Simulation summary

HSE predicts that niobium gallium carbide MAX phase has a theoretical band gap of 0.0 eV.
MACE-MPA-0 (machine-learned potential) gives RhAl2In intermetallic [No. 119] a softest optical mode frequency at q = 0 (negative if unstable) of 66.23 cm⁻¹.
r²SCAN predicts that AgSn2 intermetallic [No. 225] has a ΔEf of 0.1 eV/atom.
HSE predicts that the potassium silver gallium sulfide KAgGa2S4 [No. 121] has a ΔEf of -0.8 eV/atom.
GGA-PBEsol gives GaIn2B2N5 [No. 8] a theoretical band gap of 1.1 eV.
GGA-PBEsol predicts that IrIn2 intermetallic [No. 140] (remark: without LO-TO splitting) has a maximum zone-center phonon frequency (no LO-TO splitting) of 202 cm⁻¹.
GGA-PBEsol gives the yttrium gold oxide YAuO2 [No. 194] a V/N of 16 Å³ per atom.
r²SCAN predicts that RbNa2OCl [No. 127] has a V/N of 23 Å³ per atom.
SevenNet-0 (machine-learned potential) gives the cesium copper aluminum fluoride CsCuAlF6 [No. 5] (remark: without LO-TO splitting) a maximum zone-center phonon frequency (no LO-TO splitting) of 558 cm⁻¹.
LDA gives YInP2O8 [No. 119] a theoretical band gap of 3.6 eV.
LDA predicts that the magnesium zinc telluride Mg2Zn3Te5 [No. 119] ([110] axis strained uniaxially by +1.5%) has a strain energy Es of 0.671 meV atom⁻¹ and a σ_uniaxial (tensile > 0) of 0.503 GPa.
r²SCAN gives the tin telluride Sn2Te5 [No. 12] a me* of 0.20 m0.
PET-OMat-S (machine-learned potential) predicts that α-tin monosulfide ([001] axis strained uniaxially by +1%) has a strain energy Es of 0.028 meV atom⁻¹ and a σ_uniaxial (tensile > 0) of 0.058 GPa.
r2SCAN+D3(BJ) predicts that PSCl [No. 156] has a V/N of 20 Å³ per atom.
r²SCAN gives GaBP2 [No. 8] a total (electronic + ionic) dielectric constant of 11.
GGA-PBEsol predicts that Ge4RuP4 [P1] has a directionally averaged hole effective mass (harmonic mean) of 1.152 m0, an arithmetic mean of the Voigt and Reuss shear moduli of 77.39 GPa, a VRH Young's modulus of 189.2 GPa, a polycrystalline Poisson's ratio ν (Hill average) of 0.222 and an aggregate compressional wave velocity VP of 6.387 km/s.
r²SCAN predicts that YTa2Ru3 intermetallic [No. 123] has a ΔEf of -0.5 eV/atom.
GGA-PBEsol gives the calcium bismuth antimonide Ca2BiSb2 [No. 71] (-1.2% equibiaxial strain in (100)) a V/N of 29 Å³ per atom.
SCAN+rVV10 predicts that NaAlGeO4 [I-4] has a ΔEf of -2.5 eV/atom.
PET-OMAD-S (machine-learned potential) predicts that the vanadium tantalum niobium carbide V3Ta2NbC6 [No. 164] has a V/N of 10 Å³ per atom.
r²SCAN gives the barium osmium hydride Ba2OsH6 [No. 225] (remark: without LO-TO splitting) a maximum zone-center phonon frequency (no LO-TO splitting) of 1858 cm⁻¹.
EV93 predicts that SiGe [No. 187] has a theoretical lowest direct bandgap of 0.836 eV.
PET-OMAD-S (machine-learned potential) predicts that ZrNiCuAl [F-43m] has an aggregate compressional wave velocity VP of 5.242 km/s, an isotropic aggregate VS of 2.382 km/s and a θD from the mean sound velocity of 329.7 K.
r2SCAN+SOC gives the rubidium thorium gold sulfide Rb2ThAu2S4 [No. 12] a V/N of 27 Å³ per atom.
SevenNet-l3i5+D3(BJ) (machine-learned potential) predicts that BS (boron monosulfide) [No. 42] has a V/N of 14 Å³ per atom.
GGA-PBEsol predicts that the dysprosium cobalt silicide DyCoSi3 [No. 107] has a V/N of 15 Å³ per atom.
r2SCAN+rVV10 gives SnBr2 (tin(II) bromide) [No. 12] ([100] axis strained uniaxially by +1.5%) a softest optical mode frequency at q = 0 (negative if unstable) of 10.96 cm⁻¹.
LDA gives NiAs-type chromium(II) selenide (remark: not the ground state) a theoretical band gap of 0.0 eV.
r²SCAN predicts that BAl3P3As [No. 156] (remark: without LO-TO splitting) has a maximum zone-center phonon frequency (no LO-TO splitting) of 692 cm⁻¹.
rVV10 gives CrSiTe3 (chromium silicon telluride) [No. 148] (under uniaxial strain of +2.4% in the [1-100] direction, other dimensions fixed) a softest optical mode frequency at q = 0 (negative if unstable) of 73.66 cm⁻¹.
r²SCAN predicts that YCd intermetallic [No. 166] has a V/N of 26 Å³ per atom. In the lab, YCd (Pm-3m) shows a volume of 25.72 Å³/atom (diffraction).
MN15 predicts that the actinium zinc vanadium nitride AcZn2VN4 [No. 121] ([001] axis strained uniaxially by +2%) has a theoretical lowest direct bandgap of 4.554 eV.